As measured, Sr2MnGe2O7 (P-421m) has an ordered moment of 3.99 μB (for Mn, 2.5 K, neutron powder diffraction). According to r2SCAN, melilite-type Sr2MnGe2O7 has a maximum local magnetic moment of 3.98 Bohr magnetons, a saturation magnetisation μ_0M_s of 0.00 T and an energy of the lowest non-ferromagnetic order relative to the ferromagnetic state of -4 meV per magnetic atom.
Experiment gives LaBr3 (P63/m) an optical gap of 5.4 eV (10 K, synchrotron luminescence excitation spectra). At the HSE06 level, hexagonal LaBr3 in P63/m shows a computed energy gap of 4.63 eV.
According to r2SCAN+rVV10, Rb2ThCl6 in Fm-3m has a cell volume per atom of 31.5 A^3/atom.
At the HSE06 level, RbLa(O2)2 in I4/mcm (spin-unpolarized) shows a formation energy from the elements of -1.71 eV/atom.
As measured, Na2CrCl4 (P21/c) has a volume of 22.69 Å³/atom (diffraction). At the r2SCAN+U level, Na2CrCl4 in Ibam shows a cell volume per atom of 23.8 A^3/atom.
At the r2SCAN level, YCo3B in Pm-3m shows a formation energy from the elements of -0.16 eV/atom.
According to DD-r2SCANH with spin-orbit coupling, Cs2Li2HfTe4 in C222 has an Eg^dir − Eg (DD-r2SCANH) of 0.27 eV.
At the r2SCAN level, LuScF6 in Fm-3m shows a cell volume per atom of 17.8 A^3/atom.
According to LDA, NaCdPb2 in I4/mmm has a density of 9.06 g/cm^3 and a total DOS at the Fermi energy of 0.41 per eV per atom.
At the r2SCAN level, Mn2Rh3As in Immm shows a cell volume per atom of 13.9 A^3/atom.
In the lab, KI (Fm-3m) shows a cohesive energy of 527 kJ/mol (heats of formation). In the lab, KI (NaCl structure, Fm-3m) shows a density of 3.1279 g/cm³ (295 K). According to r2SCAN, KI (potassium iodide) in P6_3/mmc has a density of 2.48 g/cm^3, an E_hull (compound itself excluded from the hull) of 67 meV per atom and a cohesive energy Ec of 2.70 eV/atom.
At the GW (G0W0 from r2SCAN) level, LiBF4 (lithium borofluoride) in I4_1/amd shows a computed energy gap of 14.82 eV.
At the PBE level, WO3 in Pm-3m shows a magnetic moment of 0.00 μB per atom.
According to r2SCAN, LuCuS2 in P21/c has a bulk modulus B of 92 GPa.
When Hf2Cu (I4/mmm) is measured, the volume is 18.64 Å³/atom (diffraction). According to r2SCAN, MoSi2-type Hf2Cu in I4/mmm has a cell volume per atom of 18.5 A^3/atom.
At the r2SCANh level, LuGaTeO6 in P312 shows a computed energy gap of 4.96 eV.